Calculated properties

crystal & symmetry & system & theory & remark & result & experiment \\
\hline
TiMoS$_4$ & P2/m & ε$_{biax}$ = +3% in the (001) plane & PBE+D3(BJ) & - & unit cell dimension a 5.771 Å; b-axis lattice constant 3.338 Å; c-axis lattice parameter 6.117 Å; mass density 4.038 g/cm3; mean NN distance 2.425 Å; minimum first-shell coordination distance d$_{min}$ of Ti 2.420 Å & - \\
MoFeB & Fmmm & +3% biaxial strain in the (001) plane & LDA & - & average DOS within approximately ±0.4 eV of the Fermi level 0.803 states/eV per atom; maximum local spin moment 1.733 μ_B & - \\
FeS & P4/nmm & - & PBE & not the ground state & atomic volume 15.5 Å³ per atom & volume 17.03 Å³/atom (298 K, diffraction) \\
Sc3InN4 & P-43m & - & PET-OMat-S+D3(BJ) (machine-learned potential) & - & atomic volume 14.7 Å³ per atom & - \\